First-principles data

trigonal Ta$_{2}$TiSiC$_{4}$ [P3m1] was studied in HSE06, where its energy of formation equals -0.09 eV per atom. hexagonal ZrS$_{2}$ [P6$_{3}$mc] was studied in HSE06+D3(BJ), where its theoretical band gap equals 1.77 eV. In experiments on ZrS2 (phase not stated), the band gap is 1.68 eV (single crystal, 298 K, indirect, E perpendicular to c, optical transmission). tetragonal CaMo$_{2}$O$_{4}$ [I4$_{1}$/amd] (+2.4% uniaxial strain along [100]) was studied in AM05, where its net moment equals 0.00 μB per atom. orthorhombic B$_{2}$PAs [Pmc2$_{1}$] (+2.4% biaxial strain in the (001) plane) was studied in r²SCAN (remark: without LO-TO splitting), where its top optical phonon equals 751 cm⁻¹. Within r²SCAN+D3(BJ)-ATM, monoclinic Y$_{2}$In$_{2}$Se$_{5}$S [Cm] (-3% uniaxial strain along [001]) is found to have a volume of 28.0 Å³ per atom. Within M06, CuInAl3GaO8 [R3m] (-1% biaxial strain in the (0001) plane) is found to have a theoretical smallest direct gap of 2.296 eV. Within r²SCAN+D3(BJ), rhombohedral Sb2Te3 [R-3m] (+1.6% uniaxial strain along [1-100]) (remark: without LO-TO splitting) is found to have a top optical phonon of 171 cm⁻¹. Experiment gives unstrained Sb2Te3 (rhombohedral, R-3m) a highest zone-centre phonon of 165 cm⁻¹ (Raman spectroscopy). Within GGA-PBEsol, rhombohedral Al$_{4}$C$_{3}$ (-1.5% uniaxial strain along [1-100]) is found to have an energy relative to the unstrained cell of 2.375 meV/atom and a uniaxial stress, positive in tension of -4.340 GPa. ReB2-type RuB2 [P63/mmc] (+1% uniaxial strain along [0001]) was studied in PET-OMAD-S (machine-learned potential), where its volume equals 8.8 Å³ per atom. Experimentally, unstrained RuB2 (Pmmn) has a volume of 8.97 Å³/atom (diffraction). Within GGA-PBEsol, monoclinic Cd$_{4}$SnGeO$_{8}$ [C2/m] is found to have an elastic Debye temperature of 348.6 K. Within HSE06, tetragonal CaMg$_{2}$Al$_{2}$ [I4/mmm] is found to have a lowest optical phonon at the zone centre (negative if imaginary) of 132.3 cm⁻¹. tetragonal ZrPt$_{2}$Ni [P4/mmm] was studied in EAM (force field) (remark: doubtful: it relaxed to a cell whose proportions differ from the given one's by over 8%), where its bulk modulus equals 170 GPa. hexagonal Ti$_{2}$PtPdIn$_{2}$ [P$\bar{6}$m2] was studied in GGA-PBEsol, where its density of states within about 0.2 eV of the Fermi level equals 0.718 states/eV per atom, its shear modulus (Hill average) equals 37.76 GPa, its Young's modulus (Hill average) equals 104.5 GPa, its elastic constant C11 equals 244.7 GPa, its elastic constant C12 equals 145.0 GPa and its elastic constant C13 equals 89.81 GPa. RhSbSe [P213] was studied in GGA-PBEsol (remark: without LO-TO splitting), where its top optical phonon equals 246 cm⁻¹. Within r²SCAN, SiO2 [C2221] (at 6 GPa) is found to have a bulk modulus of 53 GPa. In experiments on SiO2 (amorphous) at ambient pressure, the bulk modulus is 36.5 GPa (isothermal). tetragonal LaSi$_{2}$NbO$_{8}$ [I$\bar{4}$m2] was studied in r²SCAN (remark: doubtful), where its mean electron mass equals 5.95 electron masses. Within CAM-B3LYP, tetragonal LuGe$_{2}$NbO$_{8}$ [I$\bar{4}$] is found to have a bulk modulus of 224 GPa. tetragonal SrMgZnN$_{2}$ [I4mm] was studied in GGA-PBEsol, where its volume equals 15.9 Å³ per atom. V3PtN [Pm-3m] was studied in rVV10, where its density of states within about 0.2 eV of the Fermi level equals 0.982 states/eV per atom. Within PBEsol+SOC, tetragonal RhNi$_{2}$Zn$_{3}$ [P4/mmm] is found to have a theoretical band gap of 0.00 eV. Within r²SCAN, Sc6AlN7 [Immm] (+1.6% biaxial strain in the (001) plane, other dimensions held) (remark: without LO-TO splitting) is found to have a top optical phonon of 693 cm⁻¹. Within r²SCAN, monoclinic Zr$_{2}$V$_{2}$CN$_{3}$ [Pm] is found to have a volume of 10.6 Å³ per atom. Within r²SCAN, trigonal BaTa$_{2}$O$_{6}$ [P$\bar{3}$1m] (-1.5% biaxial strain in the (11-20) plane) is found to have a strain normal to the (11-20) plane of 1.266 %. Within r²SCAN+rVV10, trigonal Hf$_{2}$TiS$_{3}$Se$_{3}$ [P3m1] is found to have a lowest optical phonon at the zone centre (negative if imaginary) of 18.99 cm⁻¹.